Computed values

## monoclinic PdCrO2 (space group C2/m), (010) biaxial strain, ε = -0.75%
GGA-PBE results
unit-cell parameter a: 4.966 Å
unit-cell parameter b: 2.995 Å
c lattice constant: 6.273 Å
D_calc: 7.011 g/cc
average nearest-neighbour interatomic distance: 1.982 Å
shortest Pd–neighbor distance in the first coordination shell: 2.013 Å

## monoclinic Sb2AsPO10 (space group C2), +0.75% uniaxial strain parallel to [001]
GGA-PBE results
unit-cell parameter a: 6.887 Å
unit-cell parameter b: 8.453 Å
c lattice constant: 7.242 Å
D_calc: 4.453 g/cc
average nearest-neighbour interatomic distance: 1.726 Å
shortest As–neighbor distance in the first coordination shell: 1.708 Å

## monoclinic K4MgCo3F12 (space group C2)
PBE+U results
unit-cell parameter a: 16.40 Å
unit-cell parameter b: 8.201 Å
c lattice constant: 4.108 Å
interaxial angle β in the conventional cell: 90.00 °

## tetragonal LuSi2TaO8 (space group I-4), (001) biaxial strain, ε = +2.4%
GGA-PBE results
unit-cell parameter a: 4.857 Å
c lattice constant: 10.38 Å
D_calc: 7.325 g/cc
average nearest-neighbour interatomic distance: 1.766 Å
shortest O–neighbor distance in the first coordination shell: 1.679 Å
maximum first-shell O–neighbour separation r_max: 1.687 Å

## Zr2AgC (space group P63/mmc), +1% biaxial strain in the (0001) plane
GGA-PBEsol results
unit-cell parameter a: 3.291 Å
c lattice constant: 14.51 Å
D_calc: 7.374 g/cc
average nearest-neighbour interatomic distance: 2.471 Å
shortest C–neighbor distance in the first coordination shell: 2.284 Å
maximum first-shell C–neighbour separation r_max: 2.284 Å

## goethite (HFeO2) (space group Pnma)
GGA-PBE results
unit-cell parameter a: 10.02 Å
unit-cell parameter b: 3.016 Å
c lattice constant: 4.655 Å
D_calc: 4.196 g/cc
average nearest-neighbour interatomic distance: 1.434 Å
shortest H–neighbor distance in the first coordination shell: 0.990 Å
experiment: a = 9.956, b = 3.021, c = 4.608 Å (295 K, on the paper's own axes), density = 4.27 g/cm³ (goethite (α))

## orthorhombic Fe3CoB2 (space group Fmm2)
GGA-PBE results
unit-cell parameter a: 4.211 Å
unit-cell parameter b: 7.085 Å
c lattice constant: 7.147 Å
D_calc: 7.727 g/cc
average nearest-neighbour interatomic distance: 2.136 Å
shortest Co–neighbor distance in the first coordination shell: 2.140 Å

## Fe2PtNi (space group P2/m), +3% uniaxial strain along [010]
GGA-PBE results
unit-cell parameter a: 4.409 Å
unit-cell parameter b: 2.743 Å
c lattice constant: 4.464 Å
D_calc: 11.76 g/cc
average nearest-neighbour interatomic distance: 2.596 Å
shortest Ni–neighbor distance in the first coordination shell: 2.596 Å

## CdZnO2 (space group P3m1)
GGA-PBEsol results
unit-cell parameter a: 3.385 Å
c lattice constant: 16.87 Å
D_calc: 6.242 g/cc
average nearest-neighbour interatomic distance: 2.048 Å

## Fe2PCl (space group P4mm), +2% uniaxial strain along [110]
rev-vdW-DF2 results
unit-cell parameter a: 3.475 Å
c lattice constant: 5.617 Å
D_calc: 4.361 g/cc
average nearest-neighbour interatomic distance: 2.312 Å
shortest P–neighbor distance in the first coordination shell: 2.281 Å
maximum first-shell P–neighbour separation r_max: 2.281 Å

## monoclinic Cr2TiS4 (space group C2/m), -1% uniaxial strain parallel to [001]
GGA-PBEsol results
unit-cell parameter a: 12.56 Å
unit-cell parameter b: 3.378 Å
c lattice constant: 5.923 Å
D_calc: 4.181 g/cc
average nearest-neighbour interatomic distance: 2.353 Å
shortest S–neighbor distance in the first coordination shell: 2.322 Å

## monoclinic Zr2Pd5Zn5 (space group Cm), (001) biaxial strain, ε = -0.8%
GGA-PBE results
unit-cell parameter a: 9.033 Å
unit-cell parameter b: 5.181 Å
c lattice constant: 8.799 Å
D_calc: 8.812 g/cc
average nearest-neighbour interatomic distance: 2.634 Å
shortest Pd–neighbor distance in the first coordination shell: 2.487 Å

## cubic Gd3AlC (space group Pm-3m)
GGA-PBE results
unit-cell parameter a: 4.938 Å
D_calc: 7.044 g/cc
average nearest-neighbour interatomic distance: 2.673 Å

## Sn3GeO8 (space group Immm), +0.75% uniaxial strain along [010]
GGA-PBE results
unit-cell parameter a: 6.295 Å
unit-cell parameter b: 6.761 Å
c lattice constant: 6.737 Å
D_calc: 6.449 g/cc
average nearest-neighbour interatomic distance: 1.996 Å
shortest Sn–neighbor distance in the first coordination shell: 2.049 Å

## monoclinic CdZn5O6 (space group Cm), +1% uniaxial strain parallel to [100]
GGA-PBE results
unit-cell parameter a: 12.41 Å
unit-cell parameter b: 3.324 Å
c lattice constant: 7.911 Å
D_calc: 5.634 g/cc
average nearest-neighbour interatomic distance: 2.016 Å
shortest O–neighbor distance in the first coordination shell: 1.975 Å

## orthorhombic Sc3InN4 (space group Cmmm)
GGA-PBE results
unit-cell parameter a: 6.419 Å
unit-cell parameter b: 9.165 Å
c lattice constant: 3.233 Å
D_calc: 5.338 g/cc
average nearest-neighbour interatomic distance: 2.253 Å

## WMoSe4, 2D slab
r2SCAN meta-GGA results
unit-cell parameter a: 3.319 Å
unit-cell parameter b: 5.749 Å
average nearest-neighbour interatomic distance: 2.532 Å
distance between the outermost atomic planes: 3.319 Å

## BiIn2SbTe6 (space group R3m), +2% biaxial strain in the (001) plane
PBE+D3(BJ) results
unit-cell parameter a: 4.397 Å
c lattice constant: 56.96 Å
D_calc: 6.927 g/cc
average nearest-neighbour interatomic distance: 3.015 Å
shortest In–neighbor distance in the first coordination shell: 2.931 Å
maximum first-shell In–neighbour separation r_max: 3.139 Å

## Cd2SSe (space group P3m1)
GGA-PBEsol results
unit-cell parameter a: 4.217 Å
c lattice constant: 13.76 Å
D_calc: 5.264 g/cc
average nearest-neighbour interatomic distance: 2.564 Å

## orthorhombic Fe5Co3PtNi (space group Amm2)
GGA-PBEsol results
unit-cell parameter a: 3.552 Å
unit-cell parameter b: 3.624 Å
c lattice constant: 17.59 Å
D_calc: 10.41 g/cc
average nearest-neighbour interatomic distance: 2.466 Å
shortest Fe–neighbor distance in the first coordination shell: 2.440 Å

## orthorhombic CuSbS2 (space group Pnma), +0.5% uniaxial strain parallel to [001]
GGA-PBEsol results
unit-cell parameter a: 6.005 Å
unit-cell parameter b: 3.758 Å
c lattice constant: 14.21 Å
D_calc: 5.167 g/cc
average nearest-neighbour interatomic distance: 2.321 Å
shortest Cu–neighbor distance in the first coordination shell: 2.258 Å
experiment: CuSbS2 (Pnma): a = 6.018, b = 3.796, c = 14.495 Å (diffraction, on the paper's own axes); unstrained CuSbS2 (orthorhombic, Pnma): density = 4.98 g/cm³

## zinc-blende SiC, under 2.5 GPa pressure
GGA-PBE results
unit-cell parameter a: 4.362 Å
D_calc: 3.208 g/cc
average nearest-neighbour interatomic distance: 1.889 Å
shortest C–neighbor distance in the first coordination shell: 1.889 Å
maximum first-shell C–neighbour separation r_max: 1.889 Å
relative volume variation: -1.146 %
experiment: SiC (3C, F-43m) at ambient pressure: density = 3.21 g/cm³; SiC (zincblende, F-43m) at ambient pressure: a = 4.37 Å

## monoclinic Sr2RuSnO6 (space group C2/m), (100) biaxial strain, ε = -1%
GGA-PBE results
unit-cell parameter a: 9.874 Å
unit-cell parameter b: 5.627 Å
c lattice constant: 5.713 Å
D_calc: 6.258 g/cc
average nearest-neighbour interatomic distance: 2.110 Å
shortest O–neighbor distance in the first coordination shell: 1.998 Å

## orthorhombic In2AlN3 (space group Cmc2_1)
GGA-PBEsol results
unit-cell parameter a: 10.18 Å
unit-cell parameter b: 5.861 Å
c lattice constant: 5.447 Å
D_calc: 6.103 g/cc
average nearest-neighbour interatomic distance: 1.983 Å
shortest In–neighbor distance in the first coordination shell: 2.151 Å

## tetragonal MgZn4O5 (space group I-4m2), -1.5% uniaxial strain parallel to [001]
r2SCAN meta-GGA results
unit-cell parameter a: 3.249 Å
c lattice constant: 22.40 Å
D_calc: 5.139 g/cc
average nearest-neighbour interatomic distance: 1.971 Å
shortest O–neighbor distance in the first coordination shell: 1.958 Å
maximum first-shell O–neighbour separation r_max: 1.978 Å

## orthorhombic Sr2NiAlO5 (space group Ima2)
PBE+U results
unit-cell parameter a: 15.37 Å
unit-cell parameter b: 5.831 Å
c lattice constant: 5.384 Å

## In3AlP2Sb2 (space group R3m), +1% uniaxial strain along [11-20]
GGA-PBEsol results
unit-cell parameter a: 4.300 Å
c lattice constant: 42.53 Å
D_calc: 4.917 g/cc
average nearest-neighbour interatomic distance: 2.609 Å
shortest Sb–neighbor distance in the first coordination shell: 2.668 Å
maximum first-shell Sb–neighbour separation r_max: 2.785 Å

## orthorhombic Re3B (space group Cmcm), +2% uniaxial strain parallel to [010]
GGA-PBE results
unit-cell parameter a: 2.887 Å
unit-cell parameter b: 9.583 Å
c lattice constant: 7.290 Å
D_calc: 18.75 g/cc
average nearest-neighbour interatomic distance: 2.247 Å
shortest Re–neighbor distance in the first coordination shell: 2.233 Å
experiment: Re3B (Cmcm): a = 2.89, b = 9.313, c = 7.258 Å (diffraction, on the paper's own axes); unstrained Re3B (Cmcm): density = 19.4 g/cm³

## monoclinic Ag3Cu5O4 (space group Cm), (001) biaxial strain, ε = +3%
GGA-PBEsol results
unit-cell parameter a: 6.472 Å
unit-cell parameter b: 6.154 Å
c lattice constant: 8.698 Å
D_calc: 6.862 g/cc
average nearest-neighbour interatomic distance: 1.889 Å
shortest Ag–neighbor distance in the first coordination shell: 2.072 Å

## hexagonal LaGa2 (space group P6/mmm), (0001) biaxial strain, ε = +1%
GGA-PBEsol results
unit-cell parameter a: 4.339 Å
c lattice constant: 4.332 Å
D_calc: 6.543 g/cc
average nearest-neighbour interatomic distance: 2.774 Å
shortest La–neighbor distance in the first coordination shell: 3.312 Å
maximum first-shell La–neighbour separation r_max: 3.312 Å
experiment: unstrained LaGa2 (hexagonal, P6/mmm): a = 4.329 Å

## tetragonal Sr2SbNbO6 (space group P4/mmm)
GGA-PBE results
unit-cell parameter a: 4.184 Å
c lattice constant: 8.357 Å
D_calc: 5.514 g/cc
average nearest-neighbour interatomic distance: 2.218 Å

## cubic Cs2SiF6 (space group Fm-3m), under 5 GPa pressure
GGA-PBEsol results
unit-cell parameter a: 8.371 Å
D_calc: 4.619 g/cc
average nearest-neighbour interatomic distance: 1.995 Å
shortest Cs–neighbor distance in the first coordination shell: 2.984 Å
maximum first-shell Cs–neighbour separation r_max: 2.984 Å
relative volume variation: -14.94 %
experiment: Cs2SiF6 (Fm-3m) at ambient pressure: a = 8.919 Å (298 K, powder X-ray diffractometer)